DFT results

* PbBi2TiO6 [R3]: r2SCAN hole conductivity effective mass (directional harmonic mean) 0.942 mₑ
* infinite-layer SrCuO2, +1.5% strain applied along the [100] axis: PET-OMAD-S (machine-learned potential) (remark: without LO-TO splitting) ω_max(Γ) 526 cm⁻¹ [experiment: unstrained SrCuO2 (Cmcm): highest zone-centre phonon = 580 cm⁻¹ (single crystal, polarized far-infrared reflectivity fit)]
* HgZnSn2Sb4 [I-4], under 4.5 GPa pressure: GAM V/N 33 Å³ per atom
* Ga2AlSbAs2 [Cm]: SOGGA11 formation enthalpy -0.3 eV/atom